First-principles data

We ran MACE-MPA-0 (machine-learned potential) on the (100) face of SrLaGaO4 (I4mm) (9.6 Å thick layer) and found that its surface energy is 1.0 J/m2.
When CoNiSe4 (P2/m) is calculated with PET-OMat-S (machine-learned potential) (remark: without LO-TO splitting), the highest zone-center phonon is 227 cm-1.
We ran DFT (LDA) on the (110) surface of SiSn (F-43m) (6.4 Å film, hydrogen-capped) and found that its electron affinity is 3.2 eV.
Measurements on InAs0.5Sb0.5 (alloy, zinc blende, F-43m) find a band gap of 0.11 eV (film, 5 K, magneto-infrared transmission). When the (11-20) face of ordered InAs0.5Sb0.5 (P3m1) (4.5 Å thick layer) is calculated with HSEsol, the calculated band gap is 2.1 eV.
When an As_Se center (next to 3 Bi) in Bi3Sb3Se4Te5 (P1) (1-in-8 replacement) is calculated with DFT (r2SCAN) (remark: doubtful: it includes the strain energy of another functional's geometry), the substitution energy is 1.2 eV.
We ran DFT (PBEsol) on a Ga_Pb center in PbF2 (Immm) (doped at 1 in 8, biaxially strained by +1.6% in the (110) plane) (remark: doubtful) and found that its substitution energy is 1.5 eV.
We ran MACE-MPA-0 (machine-learned potential) on Ta2SnGeO8 (I-4) and found that its formation energy is -2.3 eV/atom.
When the (100) face of CoPdGe2 (Pmn21) (6.8 Å thick layer) is calculated with DFT (r2SCAN), the work function is 4.6 eV.
When the (001) face of Mg4Sb2O (I4/mmm) (21.6 Å thick layer) is calculated with MACE-MPA-0 (machine-learned potential), the surface energy is 0.4 J/m2.
When a neutral Ge_i center in Ge (32-atom simulation cell, with respect to the elemental phases) is calculated with GFN1-xTB (tight binding), the formation energy is 3.8 eV.
We ran DFT (PBE) on a Se_I center in scheelite-type KO4I (1-in-4 replacement) (remark: doubtful) and found that its mean distance from the doped site to its 4 nearest neighbours is 1.675 Å and its change in volume per atom is -1.060 %.
We ran DFT (PBEsol) on the (11-20) face of CuZnO2 (P3m1) (6.4 Å thick layer) and found that its surface energy is 0.9 J/m2.
When a neutral H_i center in Pb2TiNbO6 (P4/mmm) (periodic cell with 30 atoms) is calculated with DFT (PBEsol), the density of states within about 0.4 eV of the Fermi level is 0.195 states/eV per atom.
When the (010) face of Ba2PdO3 (Immm) (8.3 Å thick layer) is calculated with r²SCAN+rVV10, the ionization potential is 3.2 eV.
We ran vdW-DF-C09 on the (001) face of ordered Zr0.5Ti0.5O2 (P21) (10.3 Å thick layer) (remark: doubtful: it includes the strain energy of another functional's geometry) and found that its surface energy is 2.6 J/m2.
We ran DFT (r2SCAN) on Li5Sn2 (R-3m) and found that its density of states within about 0.2 eV of the Fermi level is 0.157 states/eV per atom.
We ran DFT (PBE) on ZrC (Immm) and found that its calculated band gap is 0.0 eV.
Experimentally, Li2HfF6 (P-31m) has a = 4.969, c = 4.637 Å (Li2ZrF6 type). We ran DFT (PBE) on Li2HfF6 (P-31m) and found that its lattice constant a is 5.045 Å, its lattice constant c is 4.683 Å, its density is 4.927 g/cm³, its mean distance to the nearest neighbour is 2.032 Å and its shortest distance between two atoms is 2.025 Å.
When the (010) face of TiW4 (Fmmm) (6.7 Å thick layer) is calculated with EAM (force field), the surface energy is 2.3 J/m2.
We ran PET-MAD-S 1.6 (machine-learned potential) on a neutral Vac_Cu center (6-fold site) in AuBe5-type LuCu5 (Cu-rich limit, 24-atom supercell) and found that its formation energy is 1.1 eV.
Experimentally, Ni (Fm-3m) has an ordered moment of 0.6 μB (fcc, for Ni, 0 K, neutron diffraction). When Ni (Fm-3m) is calculated with DFT (PBEsol), the density of states within about 0.4 eV of the Fermi level is 1.530 states/eV per atom, the spin polarisation near the Fermi level is -64.48 % and the largest spin moment on one atom is 0.616 μB.
When a 2D slab of skippenite (Bi2Se2Te) (R-3m) (N = 2 layers) is calculated with RPBE+D3, the electron affinity is 4.8 eV.
When a Bi_Si center in 3C-SiC (F-43m) (1-in-16 replacement) is calculated with DFT (PBEsol) (remark: doubtful), the substitution energy is 5.5 eV.
We ran PBE+D3(BJ) on the (11-20) face of In3PAsSb (P3m1) (8.9 Å thick layer) (remark: doubtful: it includes the strain energy of another functional's geometry) and found that its surface energy is 0.6 J/m2.
When a F_O center (5-fold site) in BaBe3O4 (P-62c) (1-in-32 replacement) is calculated with DFT (PBE), the calculated widest gap near the Fermi level is 3.538 eV and the calculated gap between filled and empty levels is 0.471 eV.
We ran EAM (force field) on the (110) face of Heusler TiNi2Al (4.2 Å thick layer) and found that its surface energy is 1.4 J/m2.
When MgZnSiO4 (C2/m) is calculated with DFT (r2SCAN), the electron effective mass is 0.38 m_e.
We ran DFT (LDA) on the (11-20) face of Ge3SSeTe (P3m1) (9.9 Å thick layer) (remark: doubtful: it includes the strain energy of another functional's geometry) and found that its surface energy is 0.4 J/m2.
When Bi4S4ICl3 (Pm) is calculated with r²SCAN+D3(BJ), the density is 6.087 g/cm³, the mean distance to the nearest neighbour is 2.727 Å, the lattice constant a is 8.190 Å, the lattice constant b is 4.038 Å, the lattice constant c is 9.879 Å and the β of the conventional cell is 91.09 °.
When the (101) face of PtS-type PtO (10.7 Å thick layer) is calculated with DFT (LDA), the work function is 6.0 eV.
We ran DFT (PBEsol) on the (0001) face of beta-Ge3N4 (P63/m) (4.6 Å thick layer) and found that its electron affinity is 5.7 eV.
When the (11-20) face of Ga2AlPAs2 (P3m1) (5.9 Å thick layer) is calculated with DFT (PBEsol), the electron affinity is 5.0 eV.